Simulation summary

At the HSE06 level, tetragonal AgInSe2 shows a theoretical band gap of 0.98 eV. In the lab, AgInSe2 (I-42d) shows a band gap of 1.19 eV (optical transmission edge). At the r2SCAN level, chalcopyrite CuInSe2 [I-42d] (remark: without LO-TO splitting) shows a highest zone-center phonon of 211 cm-1. Experiment gives it a highest zone-centre phonon of 212 cm⁻¹ (unpolarised far-infrared reflectivity). At the SevenNet-l3i5 (machine-learned potential) level, Zn2Sc2Zr [I4/mmm] shows a bulk modulus of 68 GPa. At the PBEsol level, Sr2AuO2Br [R-3m] shows a static dielectric constant of 8.4.